Computed values

- Au4 Li12 O11 S1 (Amm2): hybrid DFT (HSE06) calculated band gap 2.88 eV
- ordered In0.5Ga0.5As (P3m1), -0.8% biaxial strain in the (0001) plane: DFT (r2SCAN) strain normal to the (0001) plane 0.352 %
- ordered CoGe0.5Si0.5 (P21), +1.2% uniaxial strain along [001]: DFT-PBEsol energy relative to the unstrained cell 1.190 meV/atom, uniaxial stress, positive in tension 2.776 GPa
- Al8 Cu1 Ni1 Ta2 (P4/mmm): DFT (r2SCAN) density of states within about 0.4 eV of the Fermi level 0.445 states/eV per atom
- TiSi3C4 (P-4m2), -1.2% uniaxial strain along [001]: DFT (LDA) calculated smallest direct gap 1.347 eV
- B1 C2 Hf3 (I4/mmm), at 16 GPa: DFT-PBE volume 12.2 Å³ per atom
- tantalum pentoxide (Pmm2): DFT-PBEsol lattice constant a 3.835 Å, lattice constant b 7.310 Å, lattice constant c 6.188 Å, density 8.461 g/cm³, mean distance to the nearest neighbour 1.934 Å, shortest distance from Ta to another atom 1.921 Å [experimental value: Ta2O5 (α, tetragonal): density = 8.53 g/cm³ (X-ray)]
- ordered Si0.5Ge0.25Sn0.25 (R3m): DFT-PBEsol density of states within about 0.2 eV of the Fermi level 0.061 states/eV per atom
- Ga2 La1 Ni1 (Cmmm), +1.2% uniaxial strain along [010]: DFT (r2SCAN) density of states within about 0.2 eV of the Fermi level 0.635 states/eV per atom
- SnTi2SiO8 (Cmm2): r²SCAN+rVV10 mean electron mass 1.74 electron masses
- C16 Zr2Ni (I4/mcm), -1.6% biaxial strain in the (001) plane: DFT-PBE volume 18.2 Å³ per atom [experimental value: unstrained Zr2Ni (I4/mcm): volume = 18.47 Å³/atom (diffraction)]
- ordered Mg0.5Zn0.5S (R-3m): DFT (r2SCAN) calculated band gap 1.73 eV
- δ′-niobium nitride, -1% biaxial strain in the (0001) plane: DFT (r2SCAN) density of states within about 0.2 eV of the Fermi level 0.166 states/eV per atom, mean Fermi velocity 4.494 10⁵ m/s, energy relative to the unstrained cell 5.004 meV/atom, mean in-plane stress, positive in tension -7.927 GPa
- I1 Mn2 P1 (P3m1): DFT-PBE (remark: not the ground state; doubtful: it includes the strain energy of another functional's geometry) energy of formation 0.15 eV per atom
- bismuth tantalate (I41/amd): PW91 volume 16.4 Å³ per atom [experimental value: BiTaO4 (Pnna): volume = 13.72 Å³/atom (diffraction)]
- ordered Ge0.75Si0.25 (R3m), -1.2% biaxial strain in the (11-20) plane: Tersoff (force field) energy relative to the unstrained cell 3.713 meV/atom, mean in-plane stress, positive in tension -2.309 GPa
- ordered Zr0.5Ti0.5Ge0.5Si1.5 (C2), -3% biaxial strain in the (001) plane: DFT-PBEsol calculated band gap 0.00 eV
- rock-salt YN (Fm-3m): r²SCAN+rVV10 volume 14.6 Å³ per atom [experimental value: volume = 14.65 Å³/atom (diffraction)]
- Au4 P10 Pb1 (R3m): HSEsol (remark: doubtful: the step to a band edge, which was taken from another method's bands, may not hold here) calculated band gap 0.52 eV
- Ba2 La1 O6 Ta1 (R-3): MACE-MPA-0+D3(BJ) (machine-learned potential) lowest optical phonon at the zone centre (negative if imaginary) 29.30 cm⁻¹
- titanium disulfide (I-42d): GFN1-xTB (tight binding) (remark: doubtful: it relaxed to a cell whose proportions differ from the given one's by over 8%) mean electron mass 2.65 electron masses [experimental value: TiS2 (C6 (CdI2 type), P-3m1): electron mass = 1.5 m_e (9e+20 carriers per cm³, 298 K, n-type, slightly Ti-rich)]
- O9 Pb3 Ti2 Zr1 (Pmm2), +2% biaxial strain in the (001) plane, other dimensions held: DFT-PBE (remark: doubtful) mean electron mass 1.37 electron masses
- Ru2RhNi (Pmmm): WC density of states within about 0.2 eV of the Fermi level 1.377 states/eV per atom, mean Fermi velocity 3.218 10⁵ m/s
- K2 O3 Pb1 Sn1 (C2): LAK calculated band gap 1.53 eV
- antiperovskite Ca3SnO (Pm-3m), +1.5% biaxial strain in the (001) plane: DFT-PBEsol lowest optical phonon at the zone centre (negative if imaginary) 111.4 cm⁻¹
- O4 Ti1 W1 (I-4m2), +3% biaxial strain in the (001) plane, other dimensions held: DFT-PBE calculated band gap 0.00 eV
- ordered Zr0.5Ti0.5O2 (I-4m2): DFT-PBEsol volume 12.7 Å³ per atom
- CdSeMoO6, sheet, +0.5% biaxial strain in its plane: DFT-PBEsol calculated smallest direct gap 3.455 eV
- YLuF6 (P2/m): DFT-PBE (remark: doubtful: it includes the strain energy of another functional's geometry) energy of formation -4.02 eV per atom
- Al2 Cr7 Hg4 Zn2 (Fd-3m): DFT-PBE lattice constant a 12.66 Å
- ordered VTa0.5Nb0.5O4 (Pm), spins alternating (010) planes: vdW-DF-C09 density of states within about 0.4 eV of the Fermi level 0.589 states/eV per atom, largest spin moment on one atom 1.143 μB
- ordered Mg0.25Cd0.75S0.375Se0.625 (Cm), +1% biaxial strain in the (001) plane: DFT (r2SCAN) longest distance from S to its first shell of neighbours 2.586 Å, strain normal to the (001) plane -1.166 %